GGA-PBEsol predicts that CaZnSn (P4/nmm) has a formation energy of -0.51 eV per atom.

HSEsol predicts that trigonal ordered Ga0.25Al0.75N (P3m1, No. 156) (at 5 GPa) has a calculated band gap of 4.86 eV. In the lab, Ga0.25Al0.75N (alloy, wurtzite, P63mc) shows a band gap of 5.25 eV (film, 300 K, deep-UV photoluminescence).

GGA-PBEsol gives orthorhombic CsMgZn3As3 (Pmm2, No. 25) (remark: without LO-TO splitting) a highest zone-center phonon of 307 cm⁻¹.

HSE gives rhombohedral ZnGa4P4S (R3m, No. 160) a volume of 20.4 Å³ per atom.

SCAN gives trigonal HfNb2Te6 (P-31m, No. 162) a density of states within about 0.4 eV of the Fermi level of 0.557 states/eV per atom.

GGA-PBEsol gives orthorhombic MgTiCu4 (Cmmm, No. 65) a formation energy of -0.09 eV per atom.

r²SCAN gives tetragonal CaCu2AlS4 (I-42m, No. 121) a density of 3.563 g/cm³, a mean distance to the nearest neighbour of 2.353 Å, a lattice constant a of 6.311 Å, a lattice constant c of 7.546 Å and a mean distance from the Cu site to its 4 nearest neighbours of 2.345 Å.

r²SCAN predicts that tetragonal CaCo2Si2 (I4/mmm, No. 139) has a formation energy of -0.56 eV per atom.

HSEsol gives hexagonal NaCaAt3 (P6_3/mmc, No. 194) (at 2 GPa) a calculated band gap of 2.28 eV.

PET-OMat-S (machine-learned potential) predicts that orthorhombic Y2PtP (Amm2, No. 38) has a formation energy of -1.35 eV per atom.

MS1 gives tetragonal palladium silicide (P4/nmm, No. 129) a volume of 14.4 Å³ per atom. Experimentally, Pd2Si (P-62m) has a volume of 13.94 Å³/atom (diffraction).

PET-OMAD-S (machine-learned potential) predicts that orthorhombic copper germanide (+3% biaxial strain in the (010) plane) has an energy relative to the unstrained cell of 11.00 meV/atom and a mean in-plane stress, positive in tension of 4.723 GPa.

AM05 predicts that orthorhombic Cd3STe2 (Imm2, No. 44) (-3% biaxial strain in the (001) plane, other dimensions held) (remark: without LO-TO splitting) has a highest zone-center phonon of 298 cm⁻¹.

GGA-PBEsol gives monoclinic HfSnO4 (P2_1/m, No. 11) a bulk modulus of 163 GPa.

DFT-LDA gives tetragonal BaCrNiAs2 (I-4m2, No. 119) (+3.6% biaxial strain in the (100) plane) a magnetic moment of 0.40 μB per atom.

GGA-PBEsol gives orthorhombic ordered Sr0.5Ca0.5AuP (Imm2, No. 44) a volume of 21.4 Å³ per atom.

MACE-MPA-0 (machine-learned potential) gives monoclinic NaAuBaTeSe (P2, No. 3) (-1.6% uniaxial strain along [010]) a volume of 33.9 Å³ per atom.

OFR2 gives orthorhombic Ti2Co3Al (Cmmm, No. 65) a density of states within about 0.2 eV of the Fermi level of 0.384 states/eV per atom, a spin polarisation near the Fermi level of 92.97 % and a largest spin moment on one atom of 0.923 μB.

r²SCAN gives tetragonal Zr2PdH2 (I4/mmm, No. 139) a lattice constant a of 3.218 Å, a lattice constant c of 12.48 Å, a density of 7.479 g/cm³ and a mean distance to the nearest neighbour of 2.253 Å.

GGA-PBEsol predicts that orthorhombic SrAgIn (Imm2, No. 44) has a density of states within about 0.4 eV of the Fermi level of 0.553 states/eV per atom.

DFT-LDA predicts that monoclinic Cs2TiF4Cl2 (C2/m, No. 12) (at 3 GPa) has a volume of 18.7 Å³ per atom.

DD-PBE0 gives triclinic ordered InAl0.5Ga0.5S3 (P1, No. 1) a calculated smallest direct gap of 2.963 eV.

GGA-PBEsol gives orthorhombic NaAcPb2Se2S2 (Imm2, No. 44) an electron effective mass of 0.15 electron masses.

HSE gives tetragonal Pb4Zr3O10 (I4/mmm, No. 139) a lowest optical phonon at the zone centre (negative if imaginary) of -120.1 cm⁻¹.